Simulation summary

As measured, MnAuSb (F-43m) has a volume of 21.58 Å³/atom (diffraction). With LDA, we obtain for MnAuSb (No. 129) (remark: not the ground state) a cell volume per atom of 19 Å³ per atom.
With PBEsol, we obtain for LaPdCdCu (F-43m) a cell volume per atom of 20 Å³ per atom.
With SevenNet-l3i5 (machine-learned potential), we obtain for Lu<sub>3</sub>TaO<sub>7</sub> (No. 65) a cell volume per atom of 13 Å³ per atom.
Calculations on Sn2GeSiS8 (Pmmm) with r²SCAN yield a cell volume per atom of 21 Å³ per atom.
Calculations on NbWS<sub>4</sub> (No. 187) with r2SCAN+rVV10 yield a cell volume per atom of 19 Å³ per atom.
As measured, NiGe (Pnma) has a volume of 13.40 Å³/atom (diffraction). Calculations on NiGe (P213) with PBE yield a cell volume per atom of 13 Å³ per atom.
Experimentally, PdSn4 (Ccce) has a volume of 23.55 Å³/atom (diffraction). With PBEsol, we obtain for PdSn<sub>4</sub> (No. 68) a cell volume per atom of 24 Å³ per atom.
With PBEsol, we obtain for CdMg<sub>2</sub>ZnO<sub>4</sub> (No. 6) a cell volume per atom of 13 Å³ per atom.
With SevenNet-0 (machine-learned potential), we obtain for NaLaZr<sub>2</sub>O<sub>6</sub> (No. 25) (at 9 GPa) a cell volume per atom of 14 Å³ per atom.
Calculations on Fe<sub>2</sub>Co (No. 69) with optB86b-vdW yield a cell volume per atom of 11 Å³ per atom.
Calculations on Cd<sub>4</sub>SSe<sub>2</sub>Te (No. 6) (-1% biaxial strain parallel to (001)) with r²SCAN yield a cell volume per atom of 29 Å³ per atom.
Calculations on BaSrTi2O6 (Fm-3m) (at 5 GPa) with PBE yield a cell volume per atom of 12 Å³ per atom.
Experimentally, unstrained ZrGeO4 (I41/a) has a volume of 10.41 Å³/atom (diffraction). Calculations on scheelite zirconium orthogermanate (uniaxial [001] strain of +0.75%) with PBEsol yield a cell volume per atom of 10 Å³ per atom.
With revPBE, we obtain for Rb<sub>4</sub>PCl (No. 187) (at 1 GPa) a cell volume per atom of 37 Å³ per atom.
Calculations on FeCo<sub>2</sub>Te<sub>4</sub> (No. 12) (at 2.5 GPa) with MACE-MPA-0 (machine-learned potential) yield a cell volume per atom of 19 Å³ per atom.
With PBEsol+D3(BJ), we obtain for InGa3Se3S (P3m1) (at 1.5 GPa) a cell volume per atom of 23 Å³ per atom.